Calculated properties

AgCd2InS4 (I-42m), -4.5% biaxial strain in the (001) plane / r2SCAN / strain normal to the (001) plane 6.556 %
ScPtLi2 (P4/mmm), at 10 GPa / PBEsol (remark: without LO-TO splitting) / highest zone-center phonon frequency 482 cm⁻¹
orthorhombic Al3Zn3Cu3NiCo2 (Cmm2, orthorhombic) / r2SCAN / computed band gap 0.0 eV
L12 SnNi3 (Pm-3m, cubic), -0.8% strain applied along the [001] axis / r2SCAN+SOC / volume 13 Å³ per atom [experimental value: unstrained SnNi3 (Pm-3m): volume 13.03 Å³/atom (diffraction)]